Computed values

At the r2SCAN level, Ag4CdHgSn2S4Se4 in P1 (at 1 GPa) shows a calculated bandgap of 0.26 eV.

When unstrained Se0.5Te0.5 (alloy, P3121) is measured, the optical gap is 0.75 eV (approximate, nominal composition, optical absorption). According to revPBE0, TeSe in P1 (under uniaxial strain of +0.5% in the [100] direction) (remark: doubtful: the step to a band edge, which was taken from another method's bands, may not hold here) has a calculated bandgap of 1.84 eV.

At the GAM level, the Hf-In-Sn compound Hf₄InSn in Cmmm shows a calculated bandgap of 0.00 eV.

At the sX-LDA level, Lu₃GaO (lutetium gallium oxide) in Pm-3m shows a calculated bandgap of 0.00 eV.

According to PBEsol, ordered Ga₀.₂₅In₀.₂₅Al₀.₅N in C2/m (keeping the ScInAl₂N₄ lattice) has a calculated bandgap of 1.69 eV.

At the HSE12 level, NiBr₃ (nickel bromide) in R-3c shows a calculated bandgap of 0.00 eV.

According to OFR2, TlGeTe3 in P21/m has a calculated bandgap of 0.00 eV.

According to GW (G₀W₀@HSE06), Cs₃AlF₆ (cesium aluminum fluoride) in I4/mmm has a calculated bandgap of 9.58 eV.

At the r2SCAN level, PdSiP2 in Ima2 (on the lattice of NiSiP2) shows a calculated bandgap of 0.00 eV.

According to r2SCAN, Nb5B6 in Cmmm (-0.5% biaxial strain in the (001) plane) has a calculated bandgap of 0.00 eV.

According to GW (G₀W₀@HSE06), ScGa2Al4P7 in Imm2 has a calculated bandgap of 2.11 eV.

According to HSE12, S2As2O9 in P21/c (at 0.5 GPa) has a calculated bandgap of 6.44 eV.

As measured, unstrained La2O3 (P-3m1) has a band gap of 6.0 eV (indirect, approximate). At the r2SCAN level, hexagonal La₂O₃ in P-3m1 (shear strain of +1.2% between the [0001] and [1-100] directions) shows a calculated bandgap of 4.24 eV.

According to r²SCAN+D3(BJ), C24H16S2 in P21/c (at 1 GPa) has a calculated bandgap of 1.77 eV.

At the GW (G₀W₀@HSE06) level, CaSnC₂O₆ in R-3 shows a calculated bandgap of 5.99 eV.

According to LDA, the W-Mo-Ru compound WMo₂Ru₃ in P-6m2 has a calculated bandgap of 0.00 eV.

At the DD-r²SCANH level, Ca3Ga3Sn2VO14 in P321 shows a calculated bandgap of 3.96 eV.

According to TASK, ordered Mg₀.₅Cd₀.₂₅Hg₀.₂₅Te in I-4 has a calculated bandgap of 2.30 eV.

At the HSE06 level, MgHg₂F₆ (magnesium mercury fluoride) in P-31m shows a calculated bandgap of 3.52 eV.

According to PBEsol, the Ti-Nb-In compound TiNb₂In in P4₂/mmc has a calculated bandgap of 0.00 eV.

According to PBEsol, Cd2PbSiSb4 in I-42m has a calculated bandgap of 0.00 eV.

At the r2SCAN level, ZnRhSi₂ (zinc rhodium silicide) in P4/nmm (under uniaxial strain of +4.5% in the [010] direction) shows a calculated bandgap of 0.00 eV.

At the PBEsol+SOC level, Sc₂MoO₆ (scandium molybdenum oxide) in I-42m shows a calculated bandgap of 3.05 eV.

Experimentally, unstrained NiSi (Pnma) has a band gap of 0 eV (a metal, no gap). At the HSE06 level, NiSi in C2/m (on the lattice of NiGe) shows a calculated bandgap of 0.00 eV.